tetragonal Ca2ZnIn5 in #139 | r2SCAN meta-GGA | volume 24.5 Å³ per atom
rhombohedral LiFe6Ge4 in #166 | r2SCAN meta-GGA | volume 13.1 Å³ per atom [experiment: volume 13.13 Å³/atom (diffraction)]
tetragonal LaMgNiSi2 in #119 | r2SCAN meta-GGA | volume 18.4 Å³ per atom
rhombohedral La3Ni8Al in #160 | r2SCAN meta-GGA | volume 15.3 Å³ per atom
ZnGa4 in Fmmm | r2SCAN meta-GGA | volume 17.5 Å³ per atom
monoclinic Ba2Rh2In in #15 | r2SCAN meta-GGA | volume 26.9 Å³ per atom
C12H12N4O4Zn in P-1 | r²SCAN+rVV10 | volume 9.9 Å³ per atom
cubic ScRuRhAl in #216 | r2SCAN meta-GGA | volume 14.8 Å³ per atom